First-principles data

Formula & Space group & Case & Theory & Remark & Result & experiment \\
\hline
copper(I) tetracyanoborate & P$\bar{4}$3m, cubic & - & DFT-HSE06 & - & lowest zone-centre optic mode frequency (negative when imaginary) 89.95 cm-1 & - \\
chalcopyrite AgGaS2 & I-42d & +1.5% uniaxial strain along [001] & DFT-r2SCAN & without LO-TO splitting & highest optical phonon frequency at Γ 356 cm-1 & unstrained AgGaS2 (I-42d): highest zone-centre phonon = 368 cm⁻¹ (a transverse E mode) \\
Sc$_2$RuFe & P4/mmm, tetragonal & - & PET-OMat-S (machine-learned potential) & - & lowest zone-centre optic mode frequency (negative when imaginary) 136.6 cm-1 & - \\
Cs$_2$CoS$_2$F & P$\bar{3}$m1, trigonal & - & DFT-PBEsol & - & lowest zone-centre optic mode frequency (negative when imaginary) 49.88 cm-1 & - \\
KBe2BO3F2 & R32 & -2.25% biaxial strain in the (10-10) plane & DFT-HSE06 & - & calculated VBM–CBM gap 8.27 eV & unstrained KBe2BO3F2 (R32): optical gap = 9.7 eV (7 K, lowest) \\
ordered Ga$_{0.5}$Al$_{0.5}$O & R$\bar{3}$m, rhombohedral & +2.4% strain along the [1$\bar{1}$00] axis, no transverse cell relaxation & mBEEF & - & electronic density of states near the Fermi level (within about 0.2 eV) 0.035 states/eV per atom; strain energy E$_s$ 7.036 meV per atom; uniaxial normal stress (compression negative) 8.101 GPa & - \\
Au$_2$AgIn & P4/mmm, tetragonal & - & DFT-PBEsol & - & V/N 18.2 Å3/atom & - \\
Ba$_2$Cu$_2$STe$_2$ & C2/m, monoclinic & - & DFT-PBEsol & - & bulk modulus K 46 GPa & - \\
Cd$_4$Co & I4/m, tetragonal & - & vdW-DF3-opt2 & - & V/N 18.9 Å3/atom & - \\
WAu$_4$ & R$\bar{3}$m, rhombohedral & - & PET-OMat-S (machine-learned potential) & - & lowest zone-centre optic mode frequency (negative when imaginary) 29.67 cm-1 & - \\
Sn2PbSi & P-6m2 & on the lattice of Sn2GeSi & r2SCAN+SOC & - & electronic density of states near the Fermi level (within about 0.2 eV) 0.178 states/eV per atom & - \\
bct silicon & I4/mmm, tetragonal & ε_[001] = +0.75%, uniaxial & DFT-PBEsol & - & strain energy E$_s$ 0.607 meV per atom; uniaxial normal stress (compression negative) 1.222 GPa & - \\
La2YAlO6 & R-3 & - & DFT-HSE06 & - & calculated E$_g$ (direct) 6.285 eV & - \\
ordered Zr$_{0.5}$Ti$_{0.5}$F$_2$ & Pm, monoclinic & - & r2SCAN+D3(BJ) & - & V/N 12.6 Å3/atom & - \\
CaSnTe$_2$ & P4/mmm, tetragonal & - & DFT (LDA) & doubtful: the cell and its end members may not have kept one structure & formation energy referenced to the Fm$\bar{3}$m phases of SnTe and CaTe 24.22 meV per atom & - \\
Ru$_3$CuAl$_4$ & Pmmm, orthorhombic & - & DFT-PBEsol & - & ΔE$_f$ -0.62 eV/atom & - \\
YTiP$_2$ & R$\bar{3}$m, rhombohedral & - & DFT-PBEsol & - & bulk modulus K 117 GPa & - \\
ZrRh$_2$ & P6$_3$/mmc, hexagonal & - & N12 & - & electronic density of states near the Fermi level (within about 0.2 eV) 0.538 states/eV per atom & - \\
V$_2$Se$_5$ & C2/c, monoclinic & - & DFT-HSE06 & - & net magnetization 0.57 μB per atom & - \\
B1 lithium chloride & - & - & DFT-PBEsol & - & Poisson's ratio ν$_H$ in the Hill approximation 0.225; isotropic aggregate V$_P$ 5.549 km/s; shear sound speed (polycrystalline) 3.308 km/s; Debye temperature from elastic wave velocities 430.6 K & Poisson's ratio = 0.248 (rock salt, 295 K, Hill average of single-crystal constants, ultrasonic pulse), longitudinal speed of sound = 5.26 km/s (298 K), transverse speed of sound = 3.058 km/s (NaCl structure, polycrystal, derived from elastic constants and density, VRH average), Debye temperature = 422 K (calorimetric, low-temperature limit) \\
aluminum arsenide & - & under +3% shear between [001] and [110] & PET-MAD-S 1.6 (machine-learned potential) & - & average lattice thermal conductivity at 300 K 93.39 W m-1 K-1; direction-averaged lattice contribution to the thermal conductivity at 300 K with every element isotopically pure 93.39 W m-1 K-1 & unstrained AlAs (F-43m): thermal conductivity = 0.91 W/(cm K) \\
TiMnTe$_4$ & P$\bar{3}$m1, trigonal & under +0.75% shear between [11$\bar{2}$0] and [0001] & rVV10 & - & electronic density of states near the Fermi level (within about 0.2 eV) 0.628 states/eV per atom; spin polarization near E$_F$ -13.59 %; largest on-site spin moment 3.007 Bohr magnetons; strain energy E$_s$ 0.068 meV per atom; shear stress 0.104 GPa & - \\
ordered Sn$_{1.5}$Ge$_{1.5}$C & R3m, rhombohedral & - & DFT-r2SCAN & - & D$_{calc}$ 6.386 g/cc; mean nearest-neighbour distance 2.254 angstrom; a-axis lattice constant 3.207 angstrom; c lattice constant 52.36 angstrom; ⟨d$_{NN}$⟩ (C site, 4-fold coordination) 2.034 angstrom & - \\
Ni$_2$Al & Cmc2$_1$, orthorhombic & under an applied pressure of 10 GPa & r2SCAN-L & - & electronic density of states near the Fermi level (within about 0.2 eV) 0.709 states/eV per atom & - \\